Simulation summary

ZnTaNbO6 (P4_2nm) by PBEsol → mass per unit volume 7.022 g/cm³, average nearest-neighbor distance 1.991 Å, lattice parameter a 4.743 Å, lattice parameter c 9.150 Å, mean distance d_avg of the 6 nearest atoms from the Zn site 2.108 Å
ordered In0.75Ga0.25H3 (R-3m) by SevenNet-0 (machine-learned potential) → volume 15.2 Å3/atom
Al4HfNbC5 (R3m) by MACE-MPA-0 (machine-learned potential) → ΔHf -0.35 eV/atom
Mg2AuAg (Fm-3m), -3% biaxial strain in the (111) plane by LDA → volume 16.0 Å3/atom
TaSi (P6_3/mmc), at p = 4.5 GPa by MACE-MPA-0 (machine-learned potential) → volume 20.2 Å3/atom
ZrTa3Si4 (Pmm2) by PBEsol → lattice parameter a 3.379 Å, b-axis lattice constant 7.913 Å, lattice parameter c 4.831 Å, mass per unit volume 9.596 g/cm³, average nearest-neighbor distance 2.645 Å, smallest first-neighbour distance of tantalum 2.625 Å
VNbC2 (Imma) by r2SCAN → volume 10.2 Å3/atom
In2ScAlO6 (Cm), uniaxial strain ∥ [100]: -3% by PBE → lattice parameter a 11.37 Å, b-axis lattice constant 3.192 Å, lattice parameter c 6.898 Å, mass per unit volume 5.431 g/cm³, average nearest-neighbor distance 1.990 Å, smallest first-neighbour distance of aluminum 1.811 Å
Li2CdSnS4 (Pmn2_1), (001) in-plane biaxial strain of +3.6% by PBE0@PBE → computed lowest direct band-gap energy E_dir 3.389 eV [lab value: unstrained Li2CdSnS4 (Pmn21): band gap = 3.26 eV (powder, diffuse reflectance)]
ScZnAlO4 (R3m) by LDA → computed band gap 3.33 eV
WO3 (P4/nmm), +1.6% biaxial strain in the (001) plane by r2SCAN → volume 14.2 Å3/atom [lab value: unstrained WO3 (P4/nmm): volume = 13.83 Å³/atom (diffraction)]
Hf2ZrSnS8 (I-42m) by HSE06@PBE → computed lowest direct band-gap energy E_dir 2.350 eV
GaAlPSb (R3m) by GW (G0W0@PBE) → computed lowest direct band-gap energy E_dir 1.128 eV
ordered In0.5Ga0.5Sb0.5As0.5 (Cm) by r2SCAN → mass per unit volume 5.501 g/cm³, average nearest-neighbor distance 2.577 Å, lattice parameter a 14.40 Å, b-axis lattice constant 4.321 Å, lattice parameter c 12.29 Å, lattice angle β of the conventional cell 115.4 degrees
Zn2Ge (Fm-3m) by LDA → C44 18.18 GPa, Poisson's ratio (Voigt–Reuss–Hill average) 0.420, vL (polycrystal) 3.786 km/s, transverse elastic wave velocity in the polycrystal 1.409 km/s, Debye characteristic temperature from elastic data 185.7 K
rock-salt AgF (Fm-3m), uniaxial strain ∥ [001]: -2.4% by revPBE → Fermi-surface average of vF 2.257 10⁵ m/s
VPtSSe3 (P3m1) by PBE+D3(BJ) → lattice parameter a 3.583 Å, lattice parameter c 10.47 Å, mass per unit volume 7.349 g/cm³, average nearest-neighbor distance 2.472 Å
HfPt7Si8 (Pm) by SCAN (remark: doubtful: it includes the strain energy of another functional's geometry) → ΔHf -0.75 eV/atom
Fe2SiSn2 (Cmce) by PBE → lattice parameter a 5.520 Å, b-axis lattice constant 17.88 Å, lattice parameter c 6.592 Å
CoPt (Pm-3m) by PW91 (remark: without LO-TO splitting) → ω_max(Γ) 191 cm^-1
TaPbSe2 (P-6m2), -3% uniaxial strain along [11-20], other dimensions held by r2SCAN → min. optical phonon freq. at Γ (imag. as negative) 20.76 cm^-1
Ta2VC3 (P-3m1) by r2SCAN → ΔHf -0.65 eV/atom
BaVS3 (P6_3/mmc), at the lattice parameters of BaZrS3 by r2SCAN → net magnetization 0.20 μB per atom
InGaAsBi (Pmm2) by PBEsol → min. optical phonon freq. at Γ (imag. as negative) 29.12 cm^-1